Calculations on CuHf4Ge4Se12 (R3m) with r2SCAN+D4 yield a V/N of 24.3 Å^3/atom. With DFT-r2SCAN, we obtain for Ni2AgO4 (P2/m) a crystal density of 5.76 g/cm³, an energy above the convex hull of competing phases of 19 meV per atom, a cohesive energy (E_coh) of 4.19 eV/atom and an electronic DOS g(E_F) of 0.28 per eV per atom. With r2SCAN+rVV10, we obtain for Mg2Cd5Sb2Te4 (C2/c) a V/N of 32.4 Å^3/atom. Calculations on a (110) slab of IrBi23O36 (P1) with DFT-r2SCAN yield a surface energy per unit area of 0.32 J/m^2. With DFT-HSE06, we obtain for V2Ti3O9 (C2/c) a largest atomic magnetic moment of 1.45 μB, a magnetization of 0.00 T and an E(lowest non-FM order) − E(FM) of -5 meV per magnetic atom. Calculations on the (001) surface of W6MoReSi16 (Pmma) with the study of adsorption in HSE06+D4 (starting from r2SCAN's structures) yield a H* adsorption energy ΔE_ads (hybrid DFT, HSE06+D4) of -0.88 eV, a Cl* adsorption energy ΔE_ads (hybrid DFT, HSE06+D4) of -1.25 eV and a HSE06+D4 adsorption energy difference (H minus Cl) of 0.37 eV. Calculations on MnN (P4/mmm) with DFT-r2SCAN yield a bulk elastic modulus of 128 GPa. In the lab, MnN (I4/mmm) shows a bulk modulus of 173 GPa (powder, X-ray diffraction in a diamond anvil cell). Calculations on Bi4HgAu6FeSb12 (R-3) with DFT-r2SCAN yield a G-modulus of 25 GPa and a tensile modulus of 67 GPa. With DFT-r2SCAN, we obtain for Nb2BaO6 (Fd-3m) a net magnetic moment μ of 0.00 μ_B/atom. Calculations on KNaBi2Te4 (R-3m) with r2SCAN+rVV10 yield a G-modulus of 18 GPa and a tensile modulus of 46 GPa. Calculations on magnesium-site indium (In_Mg) in ZnMg2O3 (C2/m) with a hydrogen-like model (on r2SCAN+rVV10's band mass) (remark: a hydrogen-like estimate) yield a HSE06 indium donor ionization energy of 0.03 eV and a deepest defect transition level measured from the nearer of the VBM and CBM (HSE06) of 0.03 eV. With DFT-r2SCAN, we obtain for a neutral O vacancy in LiAlO2 (P41212) a change in net spin moment caused by a single vacancy of 0.00 μB. Calculations on P4S3 (Pnma) with r2SCAN+rVV10 yield a bulk elastic modulus of 11 GPa. Experiment gives P4S3 (α, Pnma) a bulk modulus of 5.9 GPa (298 K, isothermal). With r2SCAN+rVV10, we obtain for a (310) slab of BeMgI4 (I222) a surface energy per unit area of 0.10 J/m^2. With HSE06+D3, we obtain for GaCs2AsS (C2/m) a theoretical lowest direct bandgap of 2.77 eV, a theoretical band-gap energy (incl. SOC) of 2.64 eV, a crystal density of 4.56 g/cm³ and an energy above the convex hull of competing phases of 15 meV per atom. Calculations on a (110) slab of ZnNiSb (F-43m) with RPBE yield a ΔE_ads(CO) at the RPBE level of -1.19 eV. Calculations on a (311) slab of Zn2Pd6B (Fm-3m) with DFT-r2SCAN yield a workfunction of 4.71 eV. With DFT-r2SCAN, we obtain for a (100) slab of Pa3Ge (I-42m) a workfunction of 3.20 eV. With DFT (LDA), we obtain for Cu2Mg3 (C2/m) a crystal density of 4.10 g/cm³, an energy above the convex hull of competing phases of 68 meV per atom and an electronic DOS g(E_F) of 0.32 per eV per atom. Calculations on PdCaO2 (I4_1/amd) with r2SCANh yield a theoretical lowest direct bandgap of 1.77 eV, a theoretical band-gap energy (incl. SOC) of 1.60 eV, a crystal density of 6.20 g/cm³ and an energy above the convex hull of competing phases of 51 meV per atom. With optB86b-vdW, we obtain for Ga2SiO5 (Pnnm) a formation energy per atom of -2.29 eV/atom. Calculations on W2Rb6O9 (I4/m) with DFT-r2SCAN yield a bulk elastic modulus of 19 GPa. Calculations on a (1-11) slab of ordered NiGe0.125Si0.875 (P-1) (non-spin-polarized) with DFT-r2SCAN yield a workfunction of 4.67 eV. Calculations on calcite-type ScBO3 (R-3c) with DFT-r2SCAN yield a G-modulus of 86 GPa and a tensile modulus of 222 GPa. Calculations on a (010) slab of Nb3Al4O14 (P-1) with the study of adsorption in HSE06+D4 (starting from r2SCAN's structures) yield a H* adsorption energy ΔE_ads (hybrid DFT, HSE06+D4) of -3.35 eV. Calculations on ErOF (Pnma) with DFT-r2SCAN yield a bulk elastic modulus of 152 GPa. Calculations on Ho2O2Te (I4/mmm) with r2SCAN+rVV10 yield a bulk elastic modulus of 94 GPa. With HSE06+D3, we obtain for ThO2 (P6_3/mmc) a formation energy per atom of -3.32 eV/atom. In the lab, ThO2 (Fm-3m) shows a formation enthalpy of -1222 kJ/mol (298 K). With DFT-r2SCAN, we obtain for a (100) slab of In2Zn5Cu4Ca (P4/mbm) a surface energy per unit area of 1.18 J/m^2. Calculations on Zn16Ca7SiSb16 (C2/m) with HSEsol yield a crystal density of 5.61 g/cm³ and an energy above the convex hull of competing phases of 39 meV per atom. Calculations on PdPtSe2 (P21/c) with DFT-r2SCAN yield a formation energy per atom of -0.39 eV/atom. Calculations on alpha-PbO (P4/nmm) with QSGW yield a lowest direct quasiparticle bandgap at the QSGW level of 4.42 eV. Experiment gives it a smallest direct gap of 2.84 eV (300 K, optical absorption).